{"formula": "laurite (ruthenium disulfide)", "case": "9 GPa", "observed": "RuS2 (laurite, Pa-3) at ambient pressure: a = 5.59 Å (natural crystal, X-ray diffraction), density = 6.248 g/cm³ (X-ray density)", "xc": "r²SCAN", "length of lattice vector a [Å]": 5.548, "density ρ [g/cc]": 6.427, "⟨d_NN⟩ [Å]": 2.208, "smallest first-neighbour distance of ruthenium [Å]": 2.325, "longest center-to-vertex distance in the Ru coordination polyhedron [Å]": 2.325, "relative change in volume ΔV/V_0 [%]": -4.329}
{"formula": "SnAu4Sb", "sg": "C2/m", "xc": "GGA-PBEsol", "length of lattice vector a [Å]": 8.841, "b lattice parameter [Å]": 4.899, "c [Å]": 6.576, "density ρ [g/cc]": 13.83, "⟨d_NN⟩ [Å]": 2.838, "conventional-cell β [deg]": 119.9}
{"formula": "MgCaAsO4F", "sg": "C2/c", "observed": "a = 6.683, b = 8.95 Å (X-ray diffraction, on the paper's own axes), density = 3.7 g/cm³ (tilasite)", "xc": "r²SCAN", "length of lattice vector a [Å]": 6.698, "b lattice parameter [Å]": 8.944, "c [Å]": 7.065, "density ρ [g/cc]": 3.801, "⟨d_NN⟩ [Å]": 1.815, "conventional-cell β [deg]": 113.4}
{"formula": "m-lanthanum niobate", "case": "biaxial ε_∥ = -1%, (010) plane", "observed": "LaNbO4 (monoclinic fergusonite, C2/c): a = 5.558, b = 11.529, c = 5.201 Å (300 K, I2/a setting, powder XRD, on the paper's own axes); unstrained LaNbO4 (monoclinic, C2/c): density = 5.906 g/cm³ (powder, X-ray density, XRD unit cell)", "xc": "r²SCAN", "length of lattice vector a [Å]": 7.326, "b lattice parameter [Å]": 11.66, "c [Å]": 5.188, "density ρ [g/cc]": 5.921, "⟨d_NN⟩ [Å]": 1.967, "smallest first-neighbour distance of oxygen [Å]": 1.850}
{"formula": "GaCuZr", "sg": "P-6m2", "xc": "r²SCAN", "length of lattice vector a [Å]": 4.163, "c [Å]": 6.597, "density ρ [g/cc]": 7.529, "⟨d_NN⟩ [Å]": 2.561}
{"formula": "AlHg2AgS4", "sg": "I-42m", "xc": "r²SCAN", "length of lattice vector a [Å]": 5.836, "c [Å]": 11.06, "density ρ [g/cc]": 5.858, "⟨d_NN⟩ [Å]": 2.377}
{"formula": "Ru3Zr2Hf", "sg": "P4/mmm", "case": "uniaxial [001] strain of -3%", "xc": "r²SCAN", "length of lattice vector a [Å]": 3.271, "c [Å]": 9.460, "density ρ [g/cc]": 10.90, "⟨d_NN⟩ [Å]": 2.796, "smallest first-neighbour distance of hafnium [Å]": 2.790, "longest center-to-vertex distance in the Hf coordination polyhedron [Å]": 2.790}
{"formula": "ZnSc2O4", "sg": "R3m", "case": "8 GPa", "xc": "r²SCAN", "length of lattice vector a [Å]": 3.331, "c [Å]": 25.54, "density ρ [g/cc]": 4.452, "⟨d_NN⟩ [Å]": 1.983, "smallest first-neighbour distance of oxygen [Å]": 1.923, "longest center-to-vertex distance in the O coordination polyhedron [Å]": 2.154}
{"formula": "fluorite-type PtSn2", "sg": "Fm-3m", "observed": "a = 6.425 Å (fluorite type)", "xc": "r²SCAN", "length of lattice vector a [Å]": 6.488, "density ρ [g/cc]": 10.52, "⟨d_NN⟩ [Å]": 2.809, "average distance from Pt to its 8 nearest neighbors [Å]": 2.809}
{"formula": "VBaN3", "sg": "Cmcm", "case": "16 GPa", "xc": "r²SCAN", "length of lattice vector a [Å]": 4.144, "b lattice parameter [Å]": 12.00, "c [Å]": 5.506, "density ρ [g/cc]": 5.585, "⟨d_NN⟩ [Å]": 1.773, "smallest first-neighbour distance of barium [Å]": 2.703}
{"formula": "tellurium", "sg": "P3121", "observed": "a = 4.456, c = 5.927 Å (hexagonal A8, 293 K), density = 6.24 g/cm³ (hexagonal-rhombohedral, metallic)", "xc": "HSE", "length of lattice vector a [Å]": 4.670, "c [Å]": 5.802, "density ρ [g/cc]": 5.800, "⟨d_NN⟩ [Å]": 2.794, "smallest first-neighbour distance of tellurium [Å]": 2.794, "longest center-to-vertex distance in the Te coordination polyhedron [Å]": 2.794}
{"formula": "Os2SrO6", "sg": "P-31m", "xc": "r²SCAN", "length of lattice vector a [Å]": 5.305, "c [Å]": 5.129, "density ρ [g/cc]": 7.493, "⟨d_NN⟩ [Å]": 2.012, "average distance from Os to its 6 nearest neighbors [Å]": 1.946}
{"formula": "AgK3Rb2O2Te", "sg": "Pmm2", "case": "biaxial ε_∥ = +2%, (100) plane", "xc": "r²SCAN", "length of lattice vector a [Å]": 5.313, "b lattice parameter [Å]": 5.634, "c [Å]": 9.779, "density ρ [g/cc]": 3.152, "⟨d_NN⟩ [Å]": 2.617, "smallest first-neighbour distance of potassium [Å]": 2.676}
{"formula": "K3Na6As2P", "sg": "Immm", "xc": "HSE", "length of lattice vector a [Å]": 5.173, "b lattice parameter [Å]": 7.308, "c [Å]": 15.50, "density ρ [g/cc]": 2.471, "⟨d_NN⟩ [Å]": 3.138, "smallest first-neighbour distance of potassium [Å]": 3.143}
{"formula": "wolframite-type ScNbO4", "sg": "P2/c", "case": "+1% uniaxial strain along [001]", "xc": "r²SCAN", "length of lattice vector a [Å]": 4.799, "b lattice parameter [Å]": 5.681, "c [Å]": 5.144, "density ρ [g/cc]": 4.782, "⟨d_NN⟩ [Å]": 1.945, "smallest first-neighbour distance of oxygen [Å]": 1.882}
{"formula": "4H-silicon carbide", "case": "15 GPa", "observed": "SiC (4H, P63mc) at ambient pressure: a = 3.081, c = 10.085 Å, density = 3.22 g/cm³ (298 K, from lattice parameters)", "xc": "r²SCAN", "length of lattice vector a [Å]": 3.017, "c [Å]": 9.876, "density ρ [g/cc]": 3.420, "⟨d_NN⟩ [Å]": 1.847, "smallest first-neighbour distance of carbon [Å]": 1.846, "longest center-to-vertex distance in the C coordination polyhedron [Å]": 1.856}
{"formula": "GaMnInF6", "sg": "P312", "case": "biaxial ε_∥ = -1.5%, (0001) plane", "xc": "HSE", "length of lattice vector a [Å]": 5.381, "density ρ [g/cc]": 3.856, "longest center-to-vertex distance in the F coordination polyhedron [Å]": 2.116}
{"formula": "Ga5InSb6", "sg": "R3", "case": "biaxial ε_∥ = -1%, (0001) plane", "xc": "r²SCAN", "length of lattice vector a [Å]": 7.494, "c [Å]": 21.71, "density ρ [g/cc]": 5.634, "⟨d_NN⟩ [Å]": 2.650, "smallest first-neighbour distance of indium [Å]": 2.785, "longest center-to-vertex distance in the In coordination polyhedron [Å]": 2.800}
{"formula": "Al2B3As3Sb2", "sg": "Imm2", "case": "16 GPa", "xc": "r²SCAN", "remark": "doubtful: the k-mesh, or the interpolation on it, may be too coarse", "length of lattice vector a [Å]": 3.410, "b lattice parameter [Å]": 3.605, "c [Å]": 27.02, "density ρ [g/cc]": 5.546, "⟨d_NN⟩ [Å]": 2.127, "longest center-to-vertex distance in the Al coordination polyhedron [Å]": 2.513}
{"formula": "HgCd2MgS4", "sg": "Pm", "xc": "r²SCAN", "length of lattice vector a [Å]": 6.724, "b lattice parameter [Å]": 4.141, "c [Å]": 7.136, "density ρ [g/cc]": 4.829, "⟨d_NN⟩ [Å]": 2.499, "conventional-cell β [deg]": 90.04}
{"formula": "zinc silicon nitride", "sg": "R-3m", "xc": "r²SCAN", "length of lattice vector a [Å]": 2.821, "c [Å]": 14.91, "density ρ [g/cc]": 5.889, "⟨d_NN⟩ [Å]": 1.986, "smallest first-neighbour distance of zinc [Å]": 2.199, "longest center-to-vertex distance in the Zn coordination polyhedron [Å]": 2.199}
{"formula": "NaO2Cl", "sg": "C2/c", "case": "uniaxial [001] strain of +1%", "observed": "NaO2Cl (C2/c): b = 6.442 Å (diffraction, on the paper's own axes); unstrained NaO2Cl (C2/c): density = 2.5 g/cm³", "xc": "r²SCAN", "length of lattice vector a [Å]": 6.501, "b lattice parameter [Å]": 6.383, "c [Å]": 6.495, "density ρ [g/cc]": 2.538, "⟨d_NN⟩ [Å]": 1.779, "smallest first-neighbour distance of sodium [Å]": 2.394}
{"formula": "RhAsSe", "sg": "P213", "case": "10 GPa", "observed": "RhAsSe (pyrite type, Pa-3) at ambient pressure: density = 8.16 g/cm³ (298 K, X-ray density)", "xc": "r²SCAN", "length of lattice vector a [Å]": 5.851, "density ρ [g/cc]": 8.517, "⟨d_NN⟩ [Å]": 2.403, "smallest first-neighbour distance of rhodium [Å]": 2.415, "longest center-to-vertex distance in the Rh coordination polyhedron [Å]": 2.462, "relative change in volume ΔV/V_0 [%]": -5.834}
{"formula": "Al4Sb3As", "sg": "R-3m", "xc": "r²SCAN", "length of lattice vector a [Å]": 3.905, "c [Å]": 40.20, "density ρ [g/cc]": 5.144, "⟨d_NN⟩ [Å]": 2.768, "smallest first-neighbour distance of aluminum [Å]": 2.671, "longest center-to-vertex distance in the Al coordination polyhedron [Å]": 2.897}